Simulation summary

MS2 predicts that Re$_{2}$Al (I4/mmm, No. 139) has an E$_{f}$ of -0.25 eV atom⁻¹.

r²SCAN predicts that orthorhombic lanthanum indium oxide (Pnma, No. 62) has an E$_{f}$ of -2.78 eV atom⁻¹.

r2SCANh gives Cd4As2Br3 (Pa-3) an E$_{f}$ of -0.67 eV atom⁻¹.

HSE06+D3 predicts that CsInTe$_{2}$ (C2/c, No. 15) (remark: it relaxed far from the starting structure) has an E$_{f}$ of -0.85 eV atom⁻¹.

MS2 predicts that olivine lithium ferrophosphate has an E$_{f}$ of -2.07 eV atom⁻¹. When it is measured, the formation enthalpy is -1616 kJ/mol (high-temperature drop calorimetry).

DFT-LDA predicts that AuCd-type MoPt has an E$_{f}$ of -0.38 eV atom⁻¹.

HSE06, corrected for spin-orbit coupling gives Ba2YInTe5 (Cmc21) an E$_{f}$ of -1.52 eV atom⁻¹.

RPBE gives Ba2CuTeO6 (C2/m) (remark: it relaxed far from the starting structure) an E$_{f}$ of -1.60 eV atom⁻¹.

PBE0 predicts that Ba$_{3}$Dy$_{2}$P$_{4}$S$_{16}$ (Pbcn, No. 60) has an E$_{f}$ of -1.34 eV atom⁻¹.

r2SCANh gives Sr$_{2}$CuO$_{2}$Br$_{2}$ (I4/mmm, No. 139) an E$_{f}$ of -2.22 eV atom⁻¹.

r²SCAN gives antifluorite Rb2O (Fm-3m) an E$_{f}$ of -1.06 eV atom⁻¹. When Rb2O (Fm-3m) is measured, the formation enthalpy is -330 kJ/mol, or -1.14 eV/atom (antifluorite, 298 K).

HSE gives alpha-TeO2 (P41212) an E$_{f}$ of -0.93 eV atom⁻¹. Measurements on TeO2 (P41212) find a formation enthalpy of -323.6 kJ/mol (298 K).

r2SCAN+D4 gives kotoite-type trimagnesium diborate an E$_{f}$ of -2.92 eV atom⁻¹.

r2SCAN0 gives gadolinium monosilicide (Pnma, No. 62) an E$_{f}$ of -0.84 eV atom⁻¹.

vdW-DF-cx gives zinc monoarsenide (Pbca, No. 61) an E$_{f}$ of -0.11 eV atom⁻¹.

r²SCAN gives K$_{2}$AgIn$_{3}$Se$_{6}$ (C2/c, No. 15) an E$_{f}$ of -0.93 eV atom⁻¹.

GGA-PBEsol predicts that Heusler Ni$_{2}$ZrAl has an E$_{f}$ of -0.62 eV atom⁻¹.

GGA-PBE gives CuAl2-type iron digermanide an E$_{f}$ of -0.07 eV atom⁻¹.

MS2 gives LuNi (Pnma, No. 62) an E$_{f}$ of -0.40 eV atom⁻¹. When LuNi (Pnma) is measured, the formation enthalpy is -95 kJ/mol, or -0.49 eV per atom (give or take 0.023, by high-temperature direct synthesis calorimetry).

r²SCAN gives kesterite-type CZGeS an E$_{f}$ of -0.56 eV atom⁻¹.

optB86b-vdW gives tetragonal strontium acetylide an E$_{f}$ of -0.07 eV atom⁻¹. When it is measured, the formation enthalpy is -18 kcal/mol (298 K).

RPBE gives YAu$_{2}$ (I4/mmm, No. 139) an E$_{f}$ of -0.86 eV atom⁻¹. When it is measured, the formation enthalpy is -253.8 kJ/mol (high-temperature direct synthesis calorimetry).

rev-vdW-DF2 predicts that alpha-MnMoO4 (C2/m) has an E$_{f}$ of -1.94 eV atom⁻¹. Measurements on it find a formation enthalpy of -1191.6 kJ/mol (monoclinic, 298 K).

LAK predicts that post-perovskite CaPtO$_{3}$ has an E$_{f}$ of -1.84 eV atom⁻¹.